## In3Al2N5 (R3m, No. 160)
PET-OMat-S (machine-learned potential) results
mean atomic volume: 13.8 Å3/atom

## HgZnS2 (P63mc, No. 186)
r2SCAN+D3(BJ) results
mean atomic volume: 22.3 Å3/atom

## NiBrCl (Cc, No. 9)
LDA results
mean atomic volume: 20.6 Å3/atom

## CdZn2S3 (P3m1), -1.2% biaxial strain in the (0001) plane
LDA results
mean atomic volume: 19.8 Å3/atom

## fcc tin, +1.2% uniaxial strain along [111]
GFN1-xTB (tight binding) results
mean atomic volume: 20.3 Å3/atom
experimental value: unstrained Sn (I41/amd): volume = 27.05 Å³/atom (diffraction)

## t-hafnium oxide, -2% biaxial strain in the (001) plane
PBE results
mean atomic volume: 10.9 Å3/atom
experimental value: unstrained HfO2 (P21/c): volume = 11.53 Å³/atom (diffraction)

## Co3Ni2Si10 (Immm, No. 71), +3% biaxial strain in the (001) plane
SevenNet-l3i5 (machine-learned potential) results
mean atomic volume: 13.2 Å3/atom

## VTaC2 (P4/mmm, No. 123)
AM05 results
mean atomic volume: 10.0 Å3/atom

## boron arsenide (BAs) (P63/mmc, No. 194), +1.5% biaxial strain in the (0001) plane
LDA results
mean atomic volume: 18.0 Å3/atom
experimental value: unstrained BAs (F-43m): volume = 13.63 Å³/atom (diffraction)

## rubidium hexafluoroarsenate (RbAsF6) (R-3, No. 148), -2.4% uniaxial strain along [0001]
PBE+D3 results
remark: doubtful: this method may have relaxed the cell to another structure than the given one
mean atomic volume: 16.1 Å3/atom

## MoFe2Al (Fm-3m, No. 225)
LDA results
mean atomic volume: 11.8 Å3/atom

## W2MoO9 (Cmmm, No. 65)
vdW-DF-cx results
mean atomic volume: 15.2 Å3/atom

## La2ScAlO6 (Fm-3m, No. 225)
r2SCAN results
mean atomic volume: 12.0 Å3/atom

## Nb3MoS8 (Pmm2, No. 25), +2% uniaxial strain along [001]
GFN1-xTB (tight binding) results
remark: doubtful: it relaxed to a cell whose proportions differ from the given one's by over 8%
mean atomic volume: 17.3 Å3/atom

## Sr2ZnMoO6 (Fm-3m)
LDA results
mean atomic volume: 11.9 Å3/atom
experimental value: Sr2ZnMoO6 (I4/m): volume = 12.46 Å³/atom (diffraction)

## SrCaTi2O6 (Fm-3m, No. 225)
PBEsol results
mean atomic volume: 11.6 Å3/atom